Calculated properties

Ca4GeP4 (P4_2/nmc) by r²SCAN => wavenumber ν̃ of the most intense IR line 230 cm-1, IIR of the strongest band 1845 km/mol, total integrated IR intensity 5367 km/mol, largest ωLO among the polar modes 375 cm-1
sulvanite-type Cu3VTe4 (P-43m), p-type carriers by HSE06 + spin-orbit coupling => thermopower at 600 K for a doping level of 1e+18 cm⁻³ 553 μV/K, thermopower at 600 K for a doping level of 1e+19 cm⁻³ 357 μV/K, thermopower at 600 K for a doping level of 1e+20 cm⁻³ 180 μV/K, thermopower at 600 K for a doping level of 1e+21 cm⁻³ 68 μV/K
TaRhGe (Pnma) by HSE06 + spin-orbit coupling => intrinsic c-axis conductivity per unit relaxation time (σc/τ) at T = 300 K 30 ×10¹⁸ per Ω m s, intrinsic c-axis conductivity per unit relaxation time (σc/τ) at T = 600 K 31 ×10¹⁸ per Ω m s, intrinsic c-axis conductivity per unit relaxation time (σc/τ) at T = 900 K 34 ×10¹⁸ per Ω m s
BaSrMgP2 (Cmc21), holes by r2SCAN + spin-orbit coupling => thermopower at 600 K for a doping level of 1e+18 cm⁻³ 609 μV/K, thermopower at 600 K for a doping level of 1e+19 cm⁻³ 413 μV/K, thermopower at 600 K for a doping level of 1e+20 cm⁻³ 229 μV/K, thermopower at 600 K for a doping level of 1e+21 cm⁻³ 101 μV/K
Na2SiO3 (Cmc2_1) by r²SCAN => ω_max 1108 cm-1, highest zone-centre LO frequency 1108 cm-1, average phonon wavenumber 408 cm-1, Debye temp. (from avg. phonon frequency) 782 K, largest gap in the phonon spectrum 150 cm-1, zero-point vibrational energy (ZPVE) 75.8 meV per atom
Sr3CoON2 (P4/mmm) by r²SCAN => atomic volume 18 A^3/atom
AgBF4 (Pnma) by r²SCAN => average on-site IFC (Ag) 41 N/m, average on-site IFC (B) 582 N/m, average on-site IFC (F) 218 N/m
ZnTaO3 (P-1) by r²SCAN (remark: without LO-TO splitting) => ω_max(Γ) 835 cm-1
Ti3O3N2 (Cm), p-type carriers by HSE06 + spin-orbit coupling => (PF/τ)_max (300 K) 9.5 ×10¹⁰ W/(m K² s), (PF/τ)_max (600 K) 25 ×10¹⁰ W/(m K² s), (PF/τ)_max (900 K) 37 ×10¹⁰ W/(m K² s)
Al3Si2O7(OH)3 (P-1) by r²SCAN => spontaneous electric polarisation (Ps) 0.0 μC/cm²
Hf3GeO8 (P-43m) by r²SCAN => ω_max 784 cm-1, highest zone-centre LO frequency 771 cm-1, average phonon wavenumber 390 cm-1, Debye temp. (from avg. phonon frequency) 749 K, largest gap in the phonon spectrum 37 cm-1, zero-point vibrational energy (ZPVE) 72.6 meV per atom
Ca3SnF2 (Cmcm) by r²SCAN => ε(0) 22
β-SnSe (Cmcm) by r2SCAN and r2SCAN+rVV10 (remark: has imaginary modes) => electronic contribution to the dielectric constant 22.0, index of refraction 4.69, birefringence 1.521, R (below Eg) 0.420, electronic dipole polarizability 11.0 Å³ per formula unit, largest ωLO among the polar modes 195 cm-1; vs expt.: SnSe (Pnma): electronic permittivity = 18 (single crystal, along b, 295 K, far-infrared reflectance), refractive index = 3.595 (extrapolated to infinite wavelength)
K2LiBO3 (C2) by r²SCAN => largest ωLO among the polar modes 1335 cm-1
Rb2Sn(IO3)6 (R-3) by r²SCAN => O c-axis RMS displacement at 298 K 0.130 Å, root-mean-square displacement of oxygen perpendicular to the c axis at 298 K 0.130 Å
Nb10Si6C (P-31m) by r²SCAN => vibrational Helmholtz energy A_vib at 50 K 49 meV per atom, vibrational Helmholtz energy A_vib at 100 K 47 meV per atom, vibrational Helmholtz energy A_vib at 200 K 36 meV per atom, vibrational Helmholtz energy A_vib at 298 K 16 meV per atom, vibrational Helmholtz energy A_vib at 600 K -86 meV per atom, vibrational Helmholtz energy A_vib at 1000 K -278 meV per atom